Calculated properties

| crystal | symmetry | system | theory | remark | result | experimental value |
|---|---|---|---|---|---|---|
| Ag2Ru2O7 | Fd-3m | - | r²SCAN+U | - | compression modulus 172 GPa | - |
| Ca16La7ZnSb8O48 | P1 | - | r²SCANh | the magnetic order is undecided | total magnetic moment per atom 0.01 μ_B/atom | - |
| ScAlO3 | P6_3cm, #185 | - | r2SCAN | - | E_f -3.58 eV per atom | - |
| zircon-type ScVO4 | I41/amd | - | HSE06 | - | calculated minimum direct band gap 4.25 eV; theoretical density 3.79 g/cm³; ΔE vs. competing phases -18 meV atom⁻¹ | optical gap 3.49 eV (77 K, lowest band of the luminescence excitation spectrum), density 3600 kg/m³, or 3.6 g/cm³ |
| Ta3S2 | I4/mmm, #139 | - | r²SCAN+D4 | - | total magnetic moment per atom 0.00 μ_B/atom | - |
| ZrW4Al | P4/nmm, #129 | - | r2SCAN | - | mean atomic volume 17.0 Å^3/atom | - |
| La4Hf3O12 | P-1, #2 | - | HSE06 | - | calculated minimum direct band gap 5.82 eV; calculated Eg (with SOC) 5.65 eV; theoretical density 7.59 g/cm³; ΔE vs. competing phases 51 meV atom⁻¹ | - |
| AlWO4(20-1) surface | C2/m, #12 | - | r2SCAN | - | ionisation energy 5.73 eV | - |
| Ni2CuGaAl2 | P-3m1, #164 | - | r2SCAN | - | shear modulus of elasticity 70 GPa; Young's modulus (Y) 183 GPa | - |
| La2GeSe | I4_1/amd, #141 | - | r2SCAN | - | shear modulus of elasticity 39 GPa; Young's modulus (Y) 96 GPa | - |
| CsVO3 | Pbcm, #57 | - | r²SCAN+rVV10 | - | shear modulus of elasticity 16 GPa; Young's modulus (Y) 40 GPa | - |
| Bi3SbTe6 | P2_1/m, #11 | - | r²SCAN+rVV10 | - | total magnetic moment per atom 0.00 μ_B/atom | - |
| Ga3Se2S | Cmcm, #63 | - | HSE06 | - | calculated minimum direct band gap 2.18 eV; calculated Eg (with SOC) 2.08 eV | - |
| TaO(111) surface | Pm-3m, #221 | - | r2SCAN | - | surface energy γ 2.41 J/m^2 | - |
| Na2GaRhSe4 | P2/m | elements: metals | HSE06 | - | minimum anti-site pair energy 1.11 eV | - |
| Sr3Ge2As4 | C2/c, #15 | neutral V_Sr | r2SCAN | - | change in net spin moment caused by a single vacancy 0.00 μB | - |
| half-Heusler NbCoGe | - | - | PBEsol | - | total magnetic moment per atom 0.00 μ_B/atom | - |
| ZrTa2SnC2 | R-3m | - | r2SCAN | - | shear modulus of elasticity 105 GPa; Young's modulus (Y) 261 GPa | - |
| RbYU2O8 | R-3m | - | r2SCAN | - | compression modulus 114 GPa | - |
| CsMoTcO7 | Pmn21 | - | r²SCAN+U+rVV10 | - | shear modulus of elasticity 14 GPa; Young's modulus (Y) 38 GPa | - |
| MgHf6N3S6(0001) surface | P-31m, #162 | - | r2SCAN | - | surface energy γ 0.60 J/m^2 | - |
| Pt3Bi5Se | P31m, #157 | - | r²SCAN+D4 | - | E_f -0.27 eV per atom | - |
| Zr8Al5N4 | P6_3/m, #176 | - | r2SCAN | - | E_f -1.15 eV per atom | - |
| SrPb6Cu2Se2S6 | P1, #1 | - | r2SCAN | - | ionisation energy of a hydrogen-like donor 0.4 meV; donor Bohr radius 160.4 Å; static dielectric constant for point-charge screening 102.8 | - |
| Ti12Pt2Au4C9 | C2/m, #12 | - | r2SCAN | - | total magnetic moment per atom 0.00 μ_B/atom | - |
| GeP2S6 | R3, #146 | - | r²SCAN+rVV10 | - | shear modulus of elasticity 19 GPa; Young's modulus (Y) 46 GPa | - |
| Pr2SiO4Te | Pbcm | - | r2SCAN | - | shear modulus of elasticity 54 GPa; Young's modulus (Y) 141 GPa | - |
| beta-NaFeO2-type LiInS2 | - | neutral V_In, In-rich | r²SCAN+rVV10 | - | ΔEf 5.38 eV | - |
| CuGa3TeS4 | P1 | - | HSE06 | - | calculated bandgap energy 2.40 eV | - |
| pyrite-type ZnSe2 | - | - | r²SCAN+rVV10 | - | compression modulus 70 GPa | - |
| LuThSi2 | C2/c | - | r2SCAN | - | E_f -0.71 eV per atom | - |
| Nb4CuC2 | P6_3/mmc, #194 | neutral V_C | r2SCAN | - | change in net spin moment caused by a single vacancy 0.00 μB | - |